Computed values

Lu2In3Sn3 [Pmm2] was studied in PET-OMAD-S (machine-learned potential), where its average volume per atom equals 24.0 Å^3/atom. Within PET-OMAD-S (machine-learned potential), cadmium tin phosphide [R3m, rhombohedral] (+0.75% uniaxial deformation along [0001]) is found to have an average volume per atom of 25.4 Å^3/atom. Within GLLB-SC, quartz-type beryllium fluoride [P3$_{1}$21, trigonal] is found to have a calculated band gap of 14.62 eV. hexagonal gallium phosphide was studied in GFN1-xTB (tight binding), where its total energy with respect to the R$\bar{3}$m structure equals -143.4 meV atom⁻¹. Cu$_{2}$SiO$_{4}$ [I4$_{1}$/amd, tetragonal] was studied in SevenNet-l3i5 (machine-learned potential), where its C$_{44}$ equals 32.84 GPa. ordered Hf$_{0.75}$Zr$_{0.25}$O$_{2}$ [P1, triclinic] (ε$_{biax}$ = -0.75% in the (001) plane) was studied in MACE-MPA-0 (machine-learned potential), where its average volume per atom equals 11.3 Å^3/atom. Within DFT-PBE, GaVO4 [Cmmm] is found to have a harmonic mean of the directional hole effective masses of 1.888 m₀, a VRH shear modulus G of 90.53 GPa, a Hill-averaged Young's modulus of 231.8 GPa, a Poisson's ratio (Voigt–Reuss–Hill average) of 0.280 and a polycrystalline longitudinal sound velocity of 7.705 km/s. ordered Ga$_{0.4}$Al$_{0.6}$As [R3m, rhombohedral] was studied in DFT-PBEsol, where its effective mass of electrons equals 0.07 m₀. In experiments on unstrained InSb (F-43m), the volume is 33.98 Å³/atom (diffraction). B1 indium antimonide (-0.5% uniaxial deformation along [111]) was studied in DFT-r2SCAN, where its average volume per atom equals 28.2 Å^3/atom. Within MACE-MPA-0 (machine-learned potential), ordered Sn$_{0.5}$Si$_{0.5}$O$_{2}$ [Cmmm, orthorhombic] (ε$_{biax}$ = -1.5% in the (010) plane) is found to have an average volume per atom of 9.9 Å^3/atom. Nb$_2$WTiO$_8$ [#6] (-0.8% biaxial strain in the (001) plane) was studied in DFT-r2SCAN (remark: doubtful), where its strain-induced change in total energy equals 1.395 meV atom⁻¹. MoNb$_{3}$Se$_{8}$ [Pmm2, orthorhombic] (ε$_{biax}$ = -1.5% in the (010) plane) was studied in DFT-PBE (remark: doubtful: it includes the strain energy of another functional's geometry), where its strain-induced change in total energy equals 8.313 meV atom⁻¹. Within DFT-PBE, Si$_{2}$CGe [R3m, rhombohedral] (ε$_{biax}$ = +3% in the (0001) plane) is found to have a cell length a of 3.664 Å, a lattice constant c of 17.59 Å, a D$_{calc}$ of 3.429 g/cm3, an average nearest-neighbor distance of 2.082 Å, a minimum first-shell distance around C of 1.911 Å and a first-shell C bond distance (max.) of 2.206 Å. Within mBJ+SOC, Al$_{2}$GaP$_{3}$ [P3m1, trigonal] is found to have a calculated band gap of 2.30 eV. Within DFT-PBE, antifluorite magnesium plumbide (P = 8 GPa) is found to have a density of states N(E) averaged over approximately E$_{F}$ ± 0.2 eV of 0.071 states/eV per atom. Experimentally, unstrained MoN (hexagonal) has a density of 9.2 g/cm³ (298 K). Experimentally, unstrained MoN (hexagonal, N superlattice, P63mc) has a = 5.725, c = 5.608 Å. Within DFT-r2SCAN, delta-MoN [P63mc] (-1% uniaxial strain along [1-100]) is found to have a cell length a of 5.713 Å, a lattice constant c of 5.641 Å, a D$_{calc}$ of 9.092 g/cm3 and an average transverse strain of 0.264 %.